* SiBrCl [P21/m]: r²SCAN+D4 volume per atom 30.2 Å³/atom
* Sr2Pb2Al2O7 [P-3m1]: DFT-HSE06 volume per atom 15.8 Å³/atom
* Zr2N2Se [P-3m1]: HSE06+D3 volume per atom 14.7 Å³/atom
* barium metaniobate [P-31m]: rev-vdW-DF2 volume per atom 15.6 Å³/atom; vs observed: BaNb2O6 (P21/c): volume 13.86 Å³/atom (diffraction)